We ran PBE on Mn3NiCu2Al6 (P2/m) (4.5 GPa) and found that its density of states within about 0.4 eV of the Fermi level is 0.457 states/eV per atom, its spin polarisation near the Fermi level is -20.44 % and its largest spin moment on one atom is 2.062 μB.
We ran PBEsol on Sc (P6/mmm) and found that its density of states within about 0.4 eV of the Fermi level is 1.774 states/eV per atom, its shear modulus (Hill average) is 28.74 GPa, its Young's modulus (Hill average) is 73.62 GPa, its energy relative to the hcp structure is 57.95 meV/atom, its Poisson's ratio (Hill average) is 0.281 and its longitudinal speed of sound in a polycrystal is 5.444 km/s. Measurements on Sc (P63/mmc) find a Young's modulus of 75.5 GPa (296 K, low reliability), a Poisson's ratio of 0.279 (polycrystal, 295 K) and a longitudinal speed of sound of 5.57 km/s (polycrystal, transducer transit time). Measurements on Sc (α, hcp, P63/mmc) find a shear modulus of 29.4 GPa (300 K).
When cubic AlV2O4 is calculated with PBEsol, the density of states within about 0.4 eV of the Fermi level is 0.615 states/eV per atom, the spin polarisation near the Fermi level is 3.28 % and the largest spin moment on one atom is 0.396 μB.
When CoNi7Si3Ge (Pm) is calculated with PBEsol, the density of states within about 0.4 eV of the Fermi level is 0.439 states/eV per atom.
We ran LDA on MgCd (Pmma) and found that its density of states within about 0.4 eV of the Fermi level is 0.272 states/eV per atom, its Drude plasma energy (mean over directions) is 6.957 eV and its resistivity times mean free path, ρλ (mean over directions) is 12.33 10⁻¹⁶ Ω m².
When Ag2Co7Sn2Bi (P3m1) is calculated with PBE, the density of states within about 0.4 eV of the Fermi level is 1.153 states/eV per atom, the spin polarisation near the Fermi level is -52.89 % and the largest spin moment on one atom is 1.742 μB.
We ran rev-vdW-DF2 on V2WMoS8 (P-6m2) and found that its density of states within about 0.4 eV of the Fermi level is 0.321 states/eV per atom, its spin polarisation near the Fermi level is -15.81 % and its largest spin moment on one atom is 0.648 μB.
When ZrTi3Ge4Si4 (C2) (ε_[001] = -1%, uniaxial) is calculated with PBE, the density of states within about 0.4 eV of the Fermi level is 0.363 states/eV per atom, the energy relative to the unstrained cell is 1.337 meV/atom and the uniaxial stress, positive in tension is -2.925 GPa.
When HfZrTiN3 (P3m1) is calculated with r2SCAN, the density of states within about 0.4 eV of the Fermi level is 0.343 states/eV per atom.
We ran PBE on IrCo4Al7 (Pmmm) (+1% equibiaxial strain in (001)) and found that its density of states within about 0.4 eV of the Fermi level is 0.644 states/eV per atom, its energy relative to the unstrained cell is 3.210 meV/atom and its mean in-plane stress, positive in tension is 3.476 GPa.
When MnCu7Sb4 (Amm2) (+2% uniaxial strain along [001], other dimensions held) is calculated with PBE, the density of states within about 0.4 eV of the Fermi level is 0.403 states/eV per atom, the spin polarisation near the Fermi level is -15.26 %, the largest spin moment on one atom is 3.219 μB, the energy relative to the unstrained cell is 2.687 meV/atom and the uniaxial stress, positive in tension is 2.725 GPa.
We ran PW91 on Mg2ScV (Pmmm) (ISPIN = 1) and found that its density of states within about 0.4 eV of the Fermi level is 1.447 states/eV per atom and its energy relative to the ferromagnetic start is 389.6 meV per V atom.
When Pb2SnHgTe4 (I4/mmm) is calculated with PBEsol (remark: doubtful), the density of states within about 0.4 eV of the Fermi level is 0.281 states/eV per atom.
We ran GFN1-xTB (tight binding) on NbTi3O8 (P2/m) ((010)-plane biaxial strain: +1%, cell clamped out of plane) and found that its density of states within about 0.4 eV of the Fermi level is 0.316 states/eV per atom, its energy relative to the unstrained cell is 1.370 meV/atom and its mean in-plane stress, positive in tension is 2.422 GPa.
When AlB5N6 (P3m1) is calculated with PBE, the density of states within about 0.4 eV of the Fermi level is 0.110 states/eV per atom.
We ran PBEsol on Nb2VN3 (C2/m) and found that its density of states within about 0.4 eV of the Fermi level is 0.512 states/eV per atom.
When Sc4Se3Te3 (Pm) is calculated with PBEsol, the density of states within about 0.4 eV of the Fermi level is 0.126 states/eV per atom.
We ran PBEsol on Fe2CoPd (Pmmm) (-1.5% biaxial strain in the (010) plane, other dimensions held) and found that its density of states within about 0.4 eV of the Fermi level is 0.788 states/eV per atom, its spin polarisation near the Fermi level is -54.29 %, its largest spin moment on one atom is 2.748 μB, its energy relative to the unstrained cell is 8.037 meV/atom and its mean in-plane stress, positive in tension is -7.255 GPa.
We ran LDA (VWN) on monoclinic Nb6C5 (C2/m) (+2.4% biaxial strain in the (001) plane) and found that its density of states within about 0.4 eV of the Fermi level is 0.357 states/eV per atom.
We ran PBE+D3(BJ) on MoReS3Se (P-6m2) ((0001)-plane biaxial strain: +3%, cell clamped out of plane) and found that its density of states within about 0.4 eV of the Fermi level is 0.504 states/eV per atom, its energy relative to the unstrained cell is 19.17 meV/atom and its mean in-plane stress, positive in tension is 4.991 GPa.
When Li2FeNi3O8 (R-3m) is calculated with optB88-vdW, the density of states within about 0.4 eV of the Fermi level is 0.444 states/eV per atom and the largest spin moment on one atom is 1.248 μB.
When Al2B4N5Sb (Cm) is calculated with rev-vdW-DF2 (remark: doubtful: the cells may differ in a second way, such as a distortion that only some of them made, so their differences needn't come from the stated change), the density of states within about 0.4 eV of the Fermi level is 0.092 states/eV per atom.
We ran vdW-DF-C09 on W2Ti2Se7Te (P3m1) and found that its density of states within about 0.4 eV of the Fermi level is 0.319 states/eV per atom.
When Co3NiGe2 (Pm) (+4.5% shear strain between [100] and [010]) is calculated with PBEsol, the density of states within about 0.4 eV of the Fermi level is 0.949 states/eV per atom, the spin polarisation near the Fermi level is -23.95 %, the largest spin moment on one atom is 0.644 μB, the energy relative to the unstrained cell is 6.188 meV/atom and the shear stress is 3.850 GPa.